CsRb3In2I6 (C2/m) by r2SCAN+rVV10 → cell volume per atom 47.5 Å^3/atom
La-Rh-Ga compound LaRhGa2 (No. 65) by r2SCAN → cell volume per atom 20.8 Å^3/atom
C8H8ClNO (No. 9) by r2SCAN+rVV10 → cell volume per atom 10.0 Å^3/atom; vs observed: volume 10.90 Å³/atom (297 K, diffraction)
La3Co2O9 (lanthanum cobalt oxide) (No. 9) by r2SCAN+U → cell volume per atom 11.6 Å^3/atom
Ti2InC (titanium indium carbide) (No. 166) by r2SCAN → cell volume per atom 15.0 Å^3/atom
BaAu4Sb4 (barium gold antimonide) (No. 86) by r2SCAN+rVV10 → cell volume per atom 26.6 Å^3/atom
Zr3CNS (No. 164) by r2SCAN → cell volume per atom 14.3 Å^3/atom
Sc5Cu3 (P4/mmm) by r2SCAN → cell volume per atom 19.1 Å^3/atom
Sr-Pt-In compound SrPt3In2 (No. 191) by r2SCAN → cell volume per atom 20.9 Å^3/atom
Y2CrS4 (Pca21) by r2SCAN → cell volume per atom 21.3 Å^3/atom
MgCoF5 (magnesium cobalt fluoride) (No. 71) by r2SCAN+U → cell volume per atom 12.5 Å^3/atom
Zr-In compound Zr5In6 (No. 71) by r2SCAN → cell volume per atom 22.8 Å^3/atom
V-Mo-Mn compound V2MoMn3 (No. 123) by r2SCAN → cell volume per atom 13.5 Å^3/atom
vacancy-ordered double perovskite Cs2PtCl6 (No. 225) by r2SCAN+rVV10 → cell volume per atom 28.9 Å^3/atom; vs observed: volume 29.41 Å³/atom (diffraction)
ZrS2 (P63/mmc) by r2SCAN+rVV10 → cell volume per atom 25.0 Å^3/atom
Dy4Bi2S9 (dysprosium bismuth sulfide) (No. 62) by r2SCAN → cell volume per atom 22.4 Å^3/atom